sX-LDA run on AlGa3In2Sb6 (P3m1) (remark: doubtful: the gap is so narrow that the bands may be crossed or inverted) finished: computed lowest direct bandgap = 0.055 eV
r2SCAN+rVV10 run on W2CrSe4Te2 (P3m1), -2.4% uniaxial strain along [0001] (remark: not the ground state; doubtful) finished: computed lowest direct bandgap = 0.722 eV
DD-PBE0 run on SrInGaSnO6 (R3), on the lattice of SrAlInSnO6 finished: computed lowest direct bandgap = 4.387 eV
HSE06 run on BeHg2S3 (Imm2) finished: computed lowest direct bandgap = 1.488 eV
rSCAN run on AuSrBaSb (F-43m) finished: computed lowest direct bandgap = 1.203 eV
GW (G0W0@HSE06) run on PtSrO3 (Cmcm) finished: computed lowest direct bandgap = 3.267 eV
TASK run on wurtzite AlP (P63mc), (0001) biaxial strain, ε = +2% finished: computed lowest direct bandgap = 3.348 eV [experimental value: unstrained AlP (F-43m): smallest direct gap 3.56 eV (300 K)]
HSE06 run on rock salt PbSe, (110) biaxial strain, ε = +1.2% finished: computed lowest direct bandgap = 0.833 eV, energy difference ΔE with respect to the unstrained lattice = 2.467 meV per atom, half-trace of the in-plane stress tensor (compression negative) = 1.104 GPa [experimental value: unstrained PbSe (rocksalt, Fm-3m): smallest direct gap 0.29 eV (300 K)]
vdW-DF3-opt1 run on AgLiB2S4 (I-4) finished: computed lowest direct bandgap = 2.465 eV
DD-r2SCANH run on K2NaI3 (I4/mmm) finished: computed lowest direct bandgap = 6.304 eV
r²SCAN run on ZrSSe (P21/m), -1.5% biaxial strain in the (100) plane finished: computed lowest direct bandgap = 0.910 eV
HISS+SOC run on BaZrSb2O8 (P-3m1) finished: computed lowest direct bandgap = 5.399 eV
SCAN0 run on InCu2TlCl6 (R-3), pressurized to 1 GPa finished: computed lowest direct bandgap = 4.039 eV
r²SCAN run on Mg2Zn2SeTe3 (Cm), on the lattice of Mg2Zn2STe3 finished: computed lowest direct bandgap = 1.926 eV
HSE06+D3 run on PF5 (P63/mmc), pressurized to 0.5 GPa finished: computed lowest direct bandgap = 10.07 eV
r²SCAN run on Al2InP2As (Cm) finished: computed lowest direct bandgap = 2.011 eV
DSH+SOC run on PdTl2Cl3Br (Amm2), uniaxial [001] strain of +1.6% finished: computed lowest direct bandgap = 3.854 eV
HSE06 run on HP3-SiS2, uniaxial [001] strain of -3% finished: computed lowest direct bandgap = 4.320 eV
HSE06 run on Pb3CdSnS5 (R3m), -0.5% uniaxial strain along [0001] finished: computed lowest direct bandgap = 0.752 eV, energy difference ΔE with respect to the unstrained lattice = 0.121 meV per atom, applied uniaxial stress (σ > 0 for tension) = -0.310 GPa
LDA run on BeHgZnS3 (Imm2), +1.5% biaxial strain in the (100) plane, other dimensions held finished: computed lowest direct bandgap = 0.970 eV
M06-SX run on Mg3CdO4 (R-3m), on the lattice of Mg3ZnO4 finished: computed lowest direct bandgap = 5.042 eV
HSE06 run on wurtzite MgS (P63mc), hexagonal wurtzite as starting point finished: computed lowest direct bandgap = 4.563 eV
evGW0@r2SCAN run on chalcopyrite BeSiN2 finished: computed lowest direct bandgap = 5.234 eV
HSE06 run on ordered Sc0.5In0.25Al0.25N (P2/m) finished: computed lowest direct bandgap = 2.686 eV
HSE06 run on K2NiF4-type Ca2SiO4, (100) biaxial strain, ε = +2% finished: computed lowest direct bandgap = 6.881 eV, energy difference ΔE with respect to the unstrained lattice = 7.857 meV per atom, half-trace of the in-plane stress tensor (compression negative) = 6.053 GPa
HSE06+D3(BJ) run on Al2InS3 (C2/m) finished: computed lowest direct bandgap = 2.579 eV, reciprocal of the direction-averaged inverse hole effective mass = 1.196 m₀, Voigt–Reuss–Hill shear modulus = 17.47 GPa, Hill Young's modulus E_H = 44.52 GPa, ν_H = 0.274
PBEsol0 run on GaAl3As2BiSb (Cm) finished: computed lowest direct bandgap = 1.378 eV
B1WC run on SrSeO4 (I41/a), (001) biaxial strain, ε = -1.5% finished: computed lowest direct bandgap = 5.643 eV
HSE06 run on Ta2MgO6 (C2/m) finished: computed lowest direct bandgap = 6.160 eV [experimental value: Ta2MgO6 (P42/mnm): optical gap 4.28 eV (at an unstated temperature, from the absorption edge in transmission, on a single crystal)]
r2SCAN+SOC run on Zn4Cd2SeS5 (P1), uniaxial [001] strain of +1% finished: computed lowest direct bandgap = 1.960 eV
r²SCAN run on CaSiF6 (R-3) finished: computed lowest direct bandgap = 8.775 eV
LDA run on GaB2N2P (I-4m2) finished: computed lowest direct bandgap = 0.885 eV